PBE0@PBE predicts that a (010)-oriented surface of orthorhombic zinc monoantimonide (space group #61) (11.5 Å thick) has a calculated energy band gap of 1.4 eV. In the lab, bulk ZnSb (Pbca) shows a band gap of 0.56 eV (298 K, from conductivity slope or optical absorption edge, not stated which). DFT-PBE predicts that a (100)-oriented surface of PtPdGe2 (space group #31) (7.3 Å thick) has a calculated energy band gap of 0.0 eV. LDA (VWN) gives a (111) thin film of iron (~7 Å thick, outermost Fe replaced by Ni) a calculated energy band gap of 0.0 eV. HSE06@PBE predicts that a (11-20)-oriented surface of magnesium germanium nitride (space group #156) (9.6 Å thick) has a calculated energy band gap of 2.0 eV. Measurements on MgGeN2 (Pna21) find a band gap of 4.28 eV (film, optical transmittance). DFT-PBE gives a (010) thin film of CoFe2 (parent-cubic {110} orientation, thickness of about 8 Å, with replacement of the outermost iron by manganese) a calculated energy band gap of 0.0 eV. PBE0@PBE predicts that a free-standing 2D crystal of ZrSSe (space group #164) (number of layers: 1) has a calculated energy band gap of 2.3 eV. Experiment gives ZrSSe (P-3m1) a band gap of 1.46 eV (single crystal, n-type, approximate). GLLB-SC gives a free-standing 2D crystal of ordered Sn0.5Ge0.5C a calculated energy band gap of 2.9 eV. HSE06@PBE gives ordered Si2.5Ge0.5N4 (space group #82) a calculated energy band gap of 5.1 eV.